Computed values

Ba4SnH10 in I4/m by PET-MAD-S 1.6 (machine-learned potential) → lowest ω_opt(Γ) (< 0 if imaginary) -287.4 cm⁻¹
Fe3PtNi4 in Pmmm by PBEsol → lattice parameter a 2.555 Å, unit-cell parameter b 5.038 Å, c 7.107 Å, ρ_calc 10.84 g/cc, average nearest-neighbor distance 2.486 Å
1T-TiTe2 in P-3m1 by vdW-DF3-opt1 → bulk modulus B 38 GPa; vs observed: bulk modulus 28.6 GPa (1T, CdI2-type trigonal, powder, high-pressure synchrotron XRD)
Ga2InPAs2 in P3m1 by PBEsol → E_form -0.27 eV atom⁻¹